* ordered Sr$_{0.5}$Ca$_{0.5}$SnO$_3$ (space group P4/mmm, tetragonal): PBE G$_H$ 83.52 GPa, isotropic Young's modulus in the Voigt–Reuss–Hill (VRH) scheme 210.4 GPa, second-order elastic constant C$_{11}$ 283.3 GPa, second-order elastic constant C$_{12}$ 78.28 GPa, second-order elastic constant C$_{13}$ 76.04 GPa
* ordered Al$_{0.5}$Ga$_{0.5}$As (space group Pmn2$_1$, orthorhombic): PBEsol G$_H$ 39.35 GPa, isotropic Young's modulus in the Voigt–Reuss–Hill (VRH) scheme 99.77 GPa
* ordered Sc$_{0.75}$In$_{0.25}$N (space group Pm$\bar{3}$m, cubic): PET-MAD-S 1.6 (machine-learned potential) G$_H$ 144.0 GPa, isotropic Young's modulus in the Voigt–Reuss–Hill (VRH) scheme 347.4 GPa, second-order elastic constant C$_{11}$ 367.3 GPa, second-order elastic constant C$_{12}$ 111.8 GPa, second-order elastic constant C$_{44}$ 156.0 GPa
* Li2TaOsO6 (space group R3): MACE-MPA-0 (machine-learned potential) G$_H$ 73.99 GPa, isotropic Young's modulus in the Voigt–Reuss–Hill (VRH) scheme 184.7 GPa, second-order elastic constant C$_{11}$ 214.7 GPa, second-order elastic constant C$_{12}$ 54.56 GPa, second-order elastic constant C$_{13}$ 90.28 GPa, second-order elastic constant C$_{33}$ 200.2 GPa
* tetragonal PbTiO$_3$: LDA G$_H$ 58.75 GPa, isotropic Young's modulus in the Voigt–Reuss–Hill (VRH) scheme 148.9 GPa, second-order elastic constant C$_{11}$ 278.0 GPa, second-order elastic constant C$_{12}$ 114.8 GPa, second-order elastic constant C$_{13}$ 87.26 GPa; vs expt.: Young's modulus = 81 GPa (298 K), C11 = 237 GPa (tetragonal), C12 = 90 GPa (tetragonal), C13 = 70 GPa (tetragonal)
* ordered Sn$_{0.125}$Ge$_{0.875}$ (space group P$\bar{4}$3m, cubic), using the SnSi$_7$ cell parameters: r2SCAN G$_H$ 53.60 GPa, isotropic Young's modulus in the Voigt–Reuss–Hill (VRH) scheme 137.9 GPa, second-order elastic constant C$_{11}$ 158.2 GPa, second-order elastic constant C$_{12}$ 82.26 GPa, second-order elastic constant C$_{44}$ 67.52 GPa, Hill-averaged Poisson ratio 0.286
* Ge$_4$C (space group C2/m, monoclinic): GFN1-xTB (tight binding) G$_H$ 38.94 GPa, isotropic Young's modulus in the Voigt–Reuss–Hill (VRH) scheme 101.7 GPa
* Hf$_3$Nb$_5$N$_8$ (space group Fmm2, orthorhombic): MACE-MPA-0 (machine-learned potential) G$_H$ 167.8 GPa, isotropic Young's modulus in the Voigt–Reuss–Hill (VRH) scheme 429.8 GPa, Hill-averaged Poisson ratio 0.281, longitudinal sound velocity v$_l$ (polycrystalline) 7.261 km/s, isotropic aggregate V$_S$ 4.010 km/s, elastic-constant Debye temperature T$_D$ 597.1 K
* HfSiC$_2$ (space group P6$_3$mc, hexagonal): MACE-MPA-0 (machine-learned potential) (remark: doubtful: it relaxed to a cell whose proportions differ from the given one's by over 8%) G$_H$ 49.77 GPa, isotropic Young's modulus in the Voigt–Reuss–Hill (VRH) scheme 134.8 GPa, second-order elastic constant C$_{11}$ 250.6 GPa, second-order elastic constant C$_{12}$ 161.1 GPa, second-order elastic constant C$_{13}$ 95.87 GPa, second-order elastic constant C$_{33}$ 207.8 GPa
* CoNi$_3$Cu$_2$Sn$_2$ (space group Pm, monoclinic): MACE-MPA-0 (machine-learned potential) G$_H$ 50.88 GPa, isotropic Young's modulus in the Voigt–Reuss–Hill (VRH) scheme 136.8 GPa, Hill-averaged Poisson ratio 0.344, longitudinal sound velocity v$_l$ (polycrystalline) 4.777 km/s, isotropic aggregate V$_S$ 2.331 km/s, elastic-constant Debye temperature T$_D$ 329.1 K
* Cu$_2$CaSnSe$_4$ (space group I$\bar{4}$2m, tetragonal): MACE-MPA-0 (machine-learned potential) G$_H$ 9.27 GPa, isotropic Young's modulus in the Voigt–Reuss–Hill (VRH) scheme 26.08 GPa, second-order elastic constant C$_{11}$ 60.26 GPa, second-order elastic constant C$_{12}$ 46.60 GPa, second-order elastic constant C$_{13}$ 41.14 GPa, second-order elastic constant C$_{33}$ 49.15 GPa
* Hf2SnGeO8 (space group Immm): SevenNet-l3i5+D3(BJ) (machine-learned potential) G$_H$ 95.53 GPa, isotropic Young's modulus in the Voigt–Reuss–Hill (VRH) scheme 248.2 GPa, Hill-averaged Poisson ratio 0.299, longitudinal sound velocity v$_l$ (polycrystalline) 6.479 km/s, isotropic aggregate V$_S$ 3.467 km/s, elastic-constant Debye temperature T$_D$ 506.7 K
* Pb3ZrTi2O9 (space group Pm): MACE-MPA-0 (machine-learned potential) G$_H$ 31.86 GPa, isotropic Young's modulus in the Voigt–Reuss–Hill (VRH) scheme 82.34 GPa, Hill-averaged Poisson ratio 0.292, longitudinal sound velocity v$_l$ (polycrystalline) 3.902 km/s, isotropic aggregate V$_S$ 2.114 km/s, elastic-constant Debye temperature T$_D$ 286.1 K
* LiCuGa2Se4 (space group I-4): SevenNet-l3i5 (machine-learned potential) G$_H$ 19.05 GPa, isotropic Young's modulus in the Voigt–Reuss–Hill (VRH) scheme 49.95 GPa, second-order elastic constant C$_{11}$ 60.01 GPa, second-order elastic constant C$_{12}$ 34.79 GPa, second-order elastic constant C$_{13}$ 36.38 GPa, second-order elastic constant C$_{33}$ 61.48 GPa
* In3AlN3Sb (space group Pmm2): PET-OMAD-S (machine-learned potential) G$_H$ 37.43 GPa, isotropic Young's modulus in the Voigt–Reuss–Hill (VRH) scheme 99.73 GPa
* HgZn$_5$S$_6$ (space group Pm, monoclinic): PET-OMat-S (machine-learned potential) G$_H$ 29.81 GPa, isotropic Young's modulus in the Voigt–Reuss–Hill (VRH) scheme 77.58 GPa, Hill-averaged Poisson ratio 0.301, longitudinal sound velocity v$_l$ (polycrystalline) 4.724 km/s, isotropic aggregate V$_S$ 2.519 km/s, elastic-constant Debye temperature T$_D$ 302.7 K
* Zn2AsBr (space group P3m1): PET-MAD-S 1.6 (machine-learned potential) G$_H$ 14.75 GPa, isotropic Young's modulus in the Voigt–Reuss–Hill (VRH) scheme 38.09 GPa, second-order elastic constant C$_{11}$ 87.69 GPa, second-order elastic constant C$_{12}$ 38.99 GPa, second-order elastic constant C$_{13}$ 8.81 GPa, second-order elastic constant C$_{33}$ 32.30 GPa
* MnFe$_3$ (space group R$\bar{3}$m, rhombohedral): PET-OMat-S (machine-learned potential) G$_H$ 82.12 GPa, isotropic Young's modulus in the Voigt–Reuss–Hill (VRH) scheme 212.2 GPa, second-order elastic constant C$_{11}$ 300.7 GPa, second-order elastic constant C$_{12}$ 113.7 GPa, second-order elastic constant C$_{13}$ 98.19 GPa, second-order elastic constant C$_{33}$ 309.5 GPa
* TiTa2Nb3N6 (space group P3m1): PET-MAD-S 1.6 (machine-learned potential) G$_H$ 217.7 GPa, isotropic Young's modulus in the Voigt–Reuss–Hill (VRH) scheme 511.3 GPa, second-order elastic constant C$_{11}$ 532.1 GPa, second-order elastic constant C$_{12}$ 123.6 GPa, second-order elastic constant C$_{13}$ 89.25 GPa, second-order elastic constant C$_{33}$ 696.8 GPa
* ferroelectric orthorhombic ZrO$_2$: PBEsol G$_H$ 104.4 GPa, isotropic Young's modulus in the Voigt–Reuss–Hill (VRH) scheme 268.6 GPa, Hill-averaged Poisson ratio 0.286, longitudinal sound velocity v$_l$ (polycrystalline) 7.569 km/s, isotropic aggregate V$_S$ 4.144 km/s; vs expt.: ZrO2 (baddeleyite, P21/c): shear modulus = 97 GPa; ZrO2 (phase not stated): Young's modulus = 190 GPa (298 K), Poisson's ratio = 0.31 (ceramic, sintered), longitudinal speed of sound = 7020 m/s (ceramic, sample density 5.70 g/cm3), transverse speed of sound = 3660 m/s (ceramic, sample density 5.70 g/cm3)
* Ga$_3$As$_2$Bi (space group I$\bar{4}$m2, tetragonal): PET-OMAD-S (machine-learned potential) G$_H$ 28.70 GPa, isotropic Young's modulus in the Voigt–Reuss–Hill (VRH) scheme 73.27 GPa, second-order elastic constant C$_{11}$ 97.20 GPa, second-order elastic constant C$_{12}$ 25.48 GPa, second-order elastic constant C$_{13}$ 41.30 GPa, second-order elastic constant C$_{33}$ 81.14 GPa
* zinc-blende HgTe: PBE G$_H$ 13.28 GPa, isotropic Young's modulus in the Voigt–Reuss–Hill (VRH) scheme 35.34 GPa, second-order elastic constant C$_{11}$ 44.81 GPa, second-order elastic constant C$_{12}$ 29.72 GPa, second-order elastic constant C$_{44}$ 19.39 GPa, Hill-averaged Poisson ratio 0.331; vs expt.: shear modulus = 14.7 GPa, Young's modulus = 39.4 GPa (290 K, Hill average from single-crystal stiffnesses), C11 = 54.8 GPa (zincblende, 290 K), C12 = 36.6 GPa (cubic), C44 = 21.1 GPa (single crystal), Poisson's ratio = 0.344 (isotropic average of measured elastic constants)
* Au (space group I4/mmm, tetragonal): PET-OMat-S (machine-learned potential) G$_H$ 13.20 GPa, isotropic Young's modulus in the Voigt–Reuss–Hill (VRH) scheme 38.37 GPa, second-order elastic constant C$_{11}$ 137.7 GPa, second-order elastic constant C$_{12}$ 136.9 GPa, second-order elastic constant C$_{13}$ 139.2 GPa, second-order elastic constant C$_{33}$ 147.3 GPa; vs expt.: Au (Fm-3m): Young's modulus = 78 GPa (isotropic); Au (cubic): shear modulus = 27.6 GPa (298 K, isotropic average)
* In3AlSbAs3 (space group P3m1): PBEsol G$_H$ 24.67 GPa, isotropic Young's modulus in the Voigt–Reuss–Hill (VRH) scheme 64.23 GPa, second-order elastic constant C$_{11}$ 87.48 GPa, second-order elastic constant C$_{12}$ 41.11 GPa, second-order elastic constant C$_{13}$ 30.26 GPa, second-order elastic constant C$_{33}$ 108.2 GPa